{"formula": "hafnium vanadium iridium oxide HfV2IrO8", "sg": "C2/m, no. 12", "xc": "RPBE", "net magnetic moment [μB/atom]": 0.08}
{"formula": "elemental tantalum (Ta)", "sg": "Im-3m, no. 229", "case": "[110]–[001] shear strain: +3.38%", "xc": "SCAN", "theoretical band gap [eV]": 0.00, "expt.": "unstrained Ta (Im-3m): band gap = 0 eV (a metal, no gap)"}
{"formula": "molybdenum(IV) oxide (MoO2)", "sg": "Pbcn, no. 60", "case": "at 5 gigapascals", "xc": "PBE", "volume [Å³/atom]": 10.8, "expt.": "MoO2 (P21/c) at ambient pressure: volume = 10.96 Å³/atom (diffraction)"}
{"formula": "Ge3Si3N8", "sg": "C2", "xc": "PBEsol", "mean electron effective mass [m_e]": 0.36}
{"formula": "CuCaOS", "sg": "Pmmm, no. 47", "case": "at 20 gigapascals", "xc": "MACE-MPA-0 (machine-learned potential)", "volume [Å³/atom]": 13.6}
{"formula": "calcium mercury arsenide CaHg2As2", "sg": "I4/mmm, no. 139", "xc": "LDA", "remark": "doubtful: it relaxed to a cell whose proportions differ from the given one's by over 8%", "density of states within about 0.2 eV of the Fermi level [states/eV per atom]": 0.402}
{"formula": "K2TaNbO6", "sg": "R3m", "xc": "LDA", "volume [Å³/atom]": 12.3}
{"formula": "calcium strontium zirconium oxide CaSrZr2O6", "sg": "P4/mmm, no. 123", "xc": "PBEsol", "formation energy [eV/atom]": -3.29}
{"formula": "Fe2TiO5", "sg": "Cmcm", "case": "+1.5% biaxial strain in the (100) plane", "xc": "rigid-ion Morse (force field)", "volume [Å³/atom]": 11.2, "expt.": "unstrained Fe2TiO5 (Cmcm): volume = 11.32 Å³/atom (diffraction)"}
{"formula": "Ta-Nb-Ru compound Ta3Nb2Ru5", "sg": "P4/mmm, no. 123", "xc": "LDA", "density of states within about 0.2 eV of the Fermi level [states/eV per atom]": 1.009}
{"formula": "V3NbC2N2", "sg": "Pmm2, no. 25", "xc": "PBEsol", "density [g/cm³]": 6.672, "mean distance to the nearest neighbour [Å]": 2.079, "lattice constant a [Å]": 2.834, "lattice constant b [Å]": 5.366, "lattice constant c [Å]": 4.874, "mean distance from the V site to its 6 nearest neighbours [Å]": 2.096}
{"formula": "magnesium zinc oxide Mg3Zn5O8", "sg": "Pm, no. 6", "xc": "MACE-MPA-0+D3(BJ) (machine-learned potential)", "formation energy [eV/atom]": -2.05}